With rev-vdW-DF2, we obtain for monoclinic ordered GeS<sub>0.5</sub>Te<sub>0.5</sub> (space group No. 8) (+2.4% uniaxial strain along [100]) (remark: doubtful) a hole effective mass m<sub>h</sub>* harmonically averaged over directions of 0.342 m_e.
Calculations on tetragonal Mg<sub>2</sub>ZnO<sub>3</sub> (space group No. 139) (+0.75% biaxial strain in the (001) plane) with PBEsol yield a total energy per atom referenced to zero strain of 0.871 meV atom⁻¹ and an avg. in-plane stress (+ = tension) of 2.164 GPa.
Calculations on orthorhombic GaCl<sub>2</sub> (space group No. 52) (+1.5% biaxial strain in the (001) plane) with PET-OMat-S (machine-learned potential) yield a mean atomic volume of 32.4 A^3/atom. In the lab, unstrained GaCl2 (Pnna) shows a volume of 27.92 Å³/atom (diffraction).
With PBE+U, we obtain for Li2ZnV2O7 (space group P-421m) a mean atomic volume of 15.8 A^3/atom.
With PBE, we obtain for orthorhombic Ga<sub>2</sub>AlAs<sub>3</sub> (space group No. 44) a bulk modulus K of 63 GPa.
Calculations on hexagonal Hf<sub>3</sub>Al<sub>3</sub>C<sub>5</sub> (space group No. 194) (+2% biaxial strain in the (10-10) plane, other dimensions held) with r²SCAN yield a N(E) within ~0.4 eV of E<sub>F</sub> of 0.078 states/eV per atom, a total energy per atom referenced to zero strain of 14.64 meV atom⁻¹ and an avg. in-plane stress (+ = tension) of 9.562 GPa.
Calculations on tetragonal ordered Ba<sub>0.5</sub>Sr<sub>0.5</sub>TiO<sub>3</sub> (space group No. 107) (+2.4% biaxial strain in the (001) plane, other dimensions held) with r²SCAN yield a m<sub>e</sub>* of 0.69 m_e.
Calculations on monoclinic Y<sub>3</sub>Sc<sub>2</sub>InN<sub>6</sub> (space group No. 8) with r²SCAN yield a hole effective mass m<sub>h</sub>* harmonically averaged over directions of 0.415 m_e.
Calculations on orthorhombic Ti<sub>2</sub>TaVSi<sub>8</sub> (space group No. 21) with PBEsol yield a computed bandgap of 0.00 eV.
With LDA, we obtain for tetragonal MoAs (space group No. 109) a N(E) within ~0.2 eV of E<sub>F</sub> of 0.696 states/eV per atom and an average Fermi velocity of 3.498 10⁵ m/s.
Calculations on a freestanding sheet of MnBi<sub>2</sub>S<sub>4</sub> (+0.5% biaxial strain in its plane) with PBEsol yield a conduction band minimum below the vacuum level of 4.75 eV.
With PBE0@PBE, we obtain for trigonal ordered Mg<sub>0.25</sub>Cd<sub>0.25</sub>Zn<sub>0.5</sub>S (space group No. 156) (-0.75% uniaxial strain along [11-20]) a computed bandgap of 3.30 eV.